Calculated properties

In experiments on unstrained SnO2 (P42/mnm), the band gap is 3.6 eV (300 K, optical). At the SOGGA level, rutile stannic oxide (under +3% shear between [001] and [110]) shows a theoretical smallest direct gap of 0.918 eV.
According to BLYP+D3(BJ), KNaBaSn in F-43m has a theoretical smallest direct gap of 0.756 eV.
At the HSE level, Ba3In2O5Se in P4/mmm shows a theoretical smallest direct gap of 1.478 eV.
At the GGA-PBEsol level, Sr2TiPbO6 in Fm-3m, No. 225 shows a theoretical smallest direct gap of 2.052 eV.
According to MGGAC, ScZnAsO in R-3m, No. 166 has a theoretical smallest direct gap of 1.062 eV.
At the HSE12s level, Si2S3O in C2, No. 5 shows a theoretical smallest direct gap of 4.590 eV.
According to DD-r2SCANH, ordered Mg0.75Zn0.25O in Pmmm, No. 47 has a theoretical smallest direct gap of 6.921 eV.
At the HSEsol+SOC level, Ga4PAs2Sb in R3m, No. 160 (remark: doubtful: the gap is so narrow that the bands may be crossed or inverted) shows a theoretical smallest direct gap of 0.094 eV.
At the HSE level, Sn2GeSi in C2 (+1.2% uniaxial strain along [100]) shows a theoretical smallest direct gap of 0.533 eV, a total energy per atom referenced to zero strain of 1.257 meV/atom and a uniaxial tensile stress (negative in compression) of 1.209 GPa.
At the GW (G₀W₀@r2SCAN) level, Cu2CdSiS2Se2 in Fmm2, No. 42 (at 0.5 GPa) shows a theoretical smallest direct gap of 1.447 eV.
As measured, unstrained ZnGeP2 (chalcopyrite, I-42d) has a smallest direct gap of 2.34 eV (298 K, at Gamma). According to r²SCAN, chalcopyrite ZGP in I-42d, No. 122 (biaxial ε_∥ = -0.5%, (001) plane) has a theoretical smallest direct gap of 1.691 eV.
According to HSE, 4H-germanium in P6_3/mmc, No. 194 (-1.6% strain applied along the [11-20] axis) has a theoretical smallest direct gap of 0.555 eV, a total energy per atom referenced to zero strain of 2.687 meV/atom and a uniaxial tensile stress (negative in compression) of -2.368 GPa.
At the r²SCAN level, BeZn4SeTe4 in Imm2, No. 44 (biaxial ε_∥ = -1.5%, (001) plane) shows a theoretical smallest direct gap of 1.926 eV.
When Y2S3 (monoclinic, P21/m) is measured, the band gap is 2.58 eV. At the HSE level, Y2S3 (yttrium sesquisulfide) in Fddd, No. 70 shows a theoretical smallest direct gap of 2.719 eV.
According to r2SCAN+rVV10, BaAg2TiF8 in P2/m, No. 10 (biaxial ε_∥ = -1.5%, (100) plane) has a theoretical smallest direct gap of 2.083 eV.
According to HISS, chalcopyrite-type CuPN2 (-2.4% strain applied along the [001] axis) has a theoretical smallest direct gap of 4.396 eV.